Calculated properties

With HSE06, we obtain for RbBeF3 (P212121) a calculated lowest direct band-gap energy E_dir of 8.909 eV.

Calculations on the (11-20) surface of K4BeP2 (R-3m) (13.8 Å film) with HSE06 yield a calculated lowest direct band-gap energy E_dir of 1.052 eV.

With HISS, we obtain for Sr₄PbS₅ (I4/mmm) a calculated lowest direct band-gap energy E_dir of 2.170 eV.

Calculations on a NaAgN₂O₄(010) slab (Fdd2) (8.3 Å thin film) with HSE06 yield a calculated lowest direct band-gap energy E_dir of 4.169 eV.

With HSE06, we obtain for a lutetium orthovanadate(001) slab (P2/c) (5.1 Å thin film) a calculated lowest direct band-gap energy E_dir of 4.589 eV. In experiments on bulk LuVO4 (I41/amd), the band gap is 3.8 eV (single crystal).

Calculations on Ag2BrI (P63mc) with LDA (VWN) yield a calculated lowest direct band-gap energy E_dir of 0.882 eV.

Calculations on a Ge₂Si(100) slab (P2/m) (10.3 Å thick hydrogen-passivated film) with GLLB-SC yield a calculated lowest direct band-gap energy E_dir of 1.958 eV.

With r2SCAN, we obtain for a SrGaSb(010) slab (Pnma) (9.7 Å thin film) (remark: doubtful: the gap is so narrow that the bands may be crossed or inverted) a calculated lowest direct band-gap energy E_dir of 0.100 eV.

With HSEsol, we obtain for GeO2 (Pna21) a calculated lowest direct band-gap energy E_dir of 5.719 eV. As measured, GeO2 (rutile, P42/mnm) has a band gap of 4.68 eV (10 K, optical absorption).

With PBEsol, we obtain for an ilmenite-type zinc metastannate(11-20) slab (R-3) (5.3 Å thin film) a calculated lowest direct band-gap energy E_dir of 1.536 eV. When bulk ZnSnO3 (R-3) is measured, the band gap is 3.7 eV (powder, optical absorption).

With HSE06, we obtain for magnesium orthosilicate (Fddd) a calculated lowest direct band-gap energy E_dir of 6.203 eV. As measured, Mg2SiO4 (forsterite, Pnma) has a band gap of 8.7 eV (300 K, normal-incidence specular reflectance).

With HSE06, we obtain for a CsOsNO₃(010) slab (Pnma) (7.3 Å thin film) a calculated lowest direct band-gap energy E_dir of 4.601 eV.